Calculated properties

When orthorhombic O₃VYb (space group Pnma) is calculated with r²SCAN+U, the heat of formation is -3.10 eV/atom. When triclinic dysprosium metaborate (space group P1) is calculated with r²SCAN+rVV10, the compression modulus is 63 GPa. We ran DFT-PBE on trigonal caesium tellurate (space group P-3m1) and found that its average volume per atom is 26.0 Å³ per atom. Measurements on LaP (Fm-3m) find a volume of 27.18 Å³/atom (diffraction). When rocksalt lanthanum monophosphide (space group Fm-3m) is calculated with r²SCAN+rVV10, the average volume per atom is 27.7 Å³ per atom.